Simulation summary

HSE06@PBE gives BiSb₃Se₄Te₂ (#6) a calculated smallest direct gap of 0.589 eV.

As measured, TaSe2 (P63/mmc) has a band gap of 0 eV (a metal, no gap). rev-vdW-DF2 predicts that 6R-tantalum diselenide (relaxed from R3m polymorph 2) has a calculated band gap of 0.00 eV.

DFT (PBEsol) gives Pb5Cl2Br8 (P4/n) a shear modulus (Hill average) of 13.36 GPa, a Young's modulus (Hill average) of 35.33 GPa, an elastic constant C11 of 62.52 GPa, an elastic constant C12 of 30.46 GPa and an elastic constant C13 of 22.84 GPa.

PET-OMat-S+D3(BJ) (machine-learned potential) gives Mo₄Se₅Te₃ (#156) a formation energy of -0.51 eV per atom.

DFT (PBEsol) gives CuIn₂ (#160) (remark: doubtful: it includes the strain energy of another functional's geometry) a formation energy of 0.20 eV per atom.

DFT (PBE) predicts that CoAl3 (P4/mmm) has a density of states within about 0.2 eV of the Fermi level of 0.454 states/eV per atom, a shear modulus (Hill average) of 28.16 GPa, a Young's modulus (Hill average) of 77.60 GPa, an elastic constant C11 of 210.8 GPa, an elastic constant C12 of 70.87 GPa and an elastic constant C13 of 63.91 GPa.

In experiments on unstrained NbS2Cl2 (C2/m), the band gap is 1.89 eV (single crystal, 298 K, indirect, optical absorption). GLLB-SC gives NbS₂Cl₂ (#12) (-2.4% [100] uniaxial strain, lateral dimensions fixed) a calculated band gap of 2.47 eV.

PET-MAD-S 1.6 (machine-learned potential) predicts that In₂GaAsSb₂ (#12) (C2 ordered phase, 50% dissimilar pairs) has a bulk modulus of 55 GPa.

PET-OMAD-S+D3(BJ) (machine-learned potential) gives BiSb₃Se₃Te₃ (#160) a shear modulus (Hill average) of 19.68 GPa, a Young's modulus (Hill average) of 51.98 GPa and a Poisson's ratio (Hill average) of 0.321.

PET-OMAD-S (machine-learned potential) gives IGZO (#160) (ε_biax = -0.75% in the (0001) plane) a volume of 11.6 Å³ per atom.

In the lab, unstrained CaS (Fm-3m) shows a band gap of 4.41 eV. B3PW91 gives oldhamite (calcium sulfide) (strained +4.5% in shear between [110] and [001]) a calculated band gap of 4.15 eV.

DFT (PBE) gives YSi2NbO8 (I-4m2) an elastic constant C13 of 125.6 GPa, an elastic constant C33 of 442.4 GPa, an elastic constant C44 of 85.01 GPa, a Poisson's ratio (Hill average) of 0.297, a longitudinal speed of sound in a polycrystal of 8.332 km/s and a transverse speed of sound in a polycrystal of 4.480 km/s.

r2SCAN+rVV10 gives a two-dimensional structure of WReSe₄ (under an in-plane biaxial strain of +3.6%) a work function of 5.09 eV.

DFT (PBEsol) gives TiSiC₂ (#156) (ε_biax = +2% in the (0001) plane) a static dielectric constant of 19.6.

DFT (PBEsol) gives Hf₂SiN₄ (#227) (ε_biax = +3% in the (111) plane) a volume of 11.8 Å³ per atom.

revPBE predicts that hcp copper (remark: doubtful: it includes the strain energy of another functional's geometry) has an energy relative to the fcc structure of 9.02 meV/atom.